Computed values

Task: estimate the DFT (r2SCAN) result for tetragonal Nb2Si (No. 140).
Answer: mean atomic volume 16.3 Å³/atom

Task: estimate the MACE-MPA-0 (machine-learned potential) result for orthorhombic TaIr (No. 51).
Answer: mean atomic volume 16.1 Å³/atom
In the lab, TaIr (Pmma) shows a volume of 15.47 Å³/atom (diffraction).

Task: estimate the rVV10 result for trigonal Li2RuBr6 (No. 162).
Answer: mean atomic volume 24.9 Å³/atom

Task: estimate the DFT (PBEsol) result for WPd3Cu2 (P4/mmm).
Answer: mean atomic volume 13.6 Å³/atom

Task: estimate the r2SCAN+SOC result for rhombohedral Sc2PBi (No. 166).
Answer: mean atomic volume 22.5 Å³/atom

Task: estimate the hybrid DFT (HSE06) result for monoclinic ordered In0.25Al0.75As0.75Sb0.25 (No. 8).
Answer: mean atomic volume 25.8 Å³/atom

Q: What does hybrid DFT (HSE06) give for KCO (I4/mmm)?
A: The mean atomic volume is 16.7 Å³/atom.

Q: What does MACE-MPA-0 (machine-learned potential) give for orthorhombic Zr3Co3ZnHg2 (No. 38)?
A: The mean atomic volume is 17.0 Å³/atom.

Task: estimate the DFT (r2SCAN) result for monoclinic Ca2Pd2Zn (No. 12).
Answer: mean atomic volume 21.2 Å³/atom

Q: What does r2SCAN+D3(BJ) give for trigonal Mg2Al2Se3Te2 (No. 164)?
A: The mean atomic volume is 25.9 Å³/atom.

Q: What does rVV10 give for monoclinic Hf2VTe6 (No. 12)?
A: The mean atomic volume is 30.6 Å³/atom.

Q: What does DFT (r2SCAN) give for monoclinic LaAuGa2 (No. 12)?
A: The mean atomic volume is 22.2 Å³/atom.

Q: What does DFT (r2SCAN) give for tetragonal CaRhSiN (No. 129)?
A: The mean atomic volume is 15.6 Å³/atom.

Task: estimate the rev-vdW-DF2 result for trigonal AlSeCl (No. 156).
Answer: mean atomic volume 25.9 Å³/atom

Task: estimate the DFT (PBEsol) result for tetragonal CaAgAl3 (No. 107).
Answer: mean atomic volume 20.2 Å³/atom

Task: estimate the DFT (PBEsol) result for monoclinic PdTeSe (No. 11).
Answer: mean atomic volume 21.5 Å³/atom

Task: estimate the DFT (PBEsol) result for tetragonal Ti4IrAu (No. 123).
Answer: mean atomic volume 15.7 Å³/atom

Task: estimate the DFT (r2SCAN) result for tetragonal Cd6NiPtAu4 (No. 139).
Answer: mean atomic volume 17.9 Å³/atom

Task: estimate the DFT (PBEsol) result for orthorhombic TlFeBr3 (No. 62).
Answer: mean atomic volume 26.1 Å³/atom

Task: estimate the r2SCAN+rVV10 result for tetragonal MoCoRhCu (No. 119).
Answer: mean atomic volume 12.5 Å³/atom

Task: estimate the SCAN+rVV10 result for TaNbSbO7F (Amm2).
Answer: mean atomic volume 11.9 Å³/atom

Q: What does DFT (PBEsol) give for Pd4Au3Al (Fmmm)?
A: The mean atomic volume is 15.3 Å³/atom.

Q: What does DFT (r2SCAN) give for monoclinic SrCu3Ge2 (No. 12)?
A: The mean atomic volume is 17.7 Å³/atom.

Task: estimate the DFT (r2SCAN) result for ZnSnF6 (R-3).
Answer: mean atomic volume 13.3 Å³/atom
Experiment gives it a volume of 13.55 Å³/atom (diffraction).

Q: What does HISS give for monoclinic BeZn3SeTe3 (No. 8)?
A: The mean atomic volume is 25.4 Å³/atom.

Task: estimate the PET-MAD-S 1.6 (machine-learned potential) result for tetragonal Ba3Ca4 (No. 139) (remark: doubtful: it relaxed to a cell whose proportions differ from the given one's by over 8%).
Answer: mean atomic volume 51.6 Å³/atom

Task: estimate the DFT (PBEsol) result for orthorhombic Zr3SiO (No. 63).
Answer: mean atomic volume 16.1 Å³/atom

Q: What does hybrid DFT (HSE06) give for orthorhombic InGeGaTe3 (No. 42)?
A: The mean atomic volume is 28.0 Å³/atom.

Q: What does PET-OMat-S (machine-learned potential) give for tetragonal FeCo8 (No. 139)?
A: The mean atomic volume is 11.0 Å³/atom.

Task: estimate the PET-OMAD-S (machine-learned potential) result for rhombohedral CaLa2Ir (No. 166).
Answer: mean atomic volume 35.6 Å³/atom

Q: What does r2SCAN+rVV10 give for orthorhombic MnFe2PtNi4 (No. 38)?
A: The mean atomic volume is 11.9 Å³/atom.

Task: estimate the MACE-MPA-0 (machine-learned potential) result for trigonal Ru2Co (No. 164).
Answer: mean atomic volume 13.1 Å³/atom